Compound & Space group & Case & Functional & Volume per atom [Å³ per atom] & lab value \\
\hline
AgIn₂AsSe₂ & I-4m2 & - & r²SCAN & 28.2 & - \\
LaTe₂ (lanthanum ditelluride) & C2/m & - & r²SCAN & 38.0 & LaTe2 (P4/nmm): volume = 31.74 Å³/atom (diffraction) \\
ordered MgGe₀.₅Si₀.₅P₂ & I-4 & - & r²SCAN & 21.4 & - \\
Ca₂Pd₃Ge & R-3m & - & r²SCAN & 18.7 & - \\
Ca₂Fe₇O₁₁ & C2/m & - & r²SCAN & 10.5 & - \\
fcc iridium & Fm-3m & - & r²SCAN+rVV10 & 14.1 & volume = 14.15 Å³/atom (diffraction) \\
anatase (titanium dioxide) & - & - & r²SCAN+U+rVV10 & 11.4 & volume = 11.36 Å³/atom (diffraction) \\
Sc₆MnRu₅ & Immm & - & r²SCAN & 16.7 & - \\
Mg3ScO4 & Pm-3m & - & r²SCAN & 10.0 & - \\
Sc₃Zr₅N₈ & R-3m & - & r²SCAN & 11.8 & - \\
PbMgCdO₄ & P4₁22 & - & r²SCAN & 13.4 & - \\
Na₇Ti₁₆O₃₂ & I-42m & - & r²SCAN & 11.6 & - \\
Zn₂AlO₂N & Cmc2₁ & - & HSE06 & 11.3 & - \\
LiZn₇Ni₈O₁₆ & R-3m & - & r²SCAN+U & 9.3 & - \\
cubic ruthenium diselenide & - & - & r²SCAN & 17.7 & volume = 17.42 Å³/atom (diffraction) \\
CoBe₃ & I4/mmm & - & r²SCAN & 8.3 & - \\
CdIn16Ge7Te32 & I-4 & - & PBEsol & 35.0 & - \\
Hf3Ni4Ge4 & Immm & - & LDA & 14.1 & - \\
Ta₅Re & P4/mmm & - & r²SCAN+rVV10 & 17.2 & - \\
K₂MgTe₂ & Ibam & ISPIN = 1 & r²SCAN & 37.9 & - \\
Zr₁₈BeC₁₂ & Cm & ISPIN = 1 & r²SCAN & 15.5 & - \\
Zr₃₂N₃₁ & Pm-3m & ISPIN = 1 & r²SCAN & 12.2 & - \\
Pb₃P₄O₁₃ & P-1 & - & HSE06 & 14.2 & volume = 13.81 Å³/atom (diffraction) \\
KLaPdO3 & Immm & - & r²SCAN & 16.5 & KLaPdO3 (C2/m): volume = 15.97 Å³/atom (294 K, diffraction) \\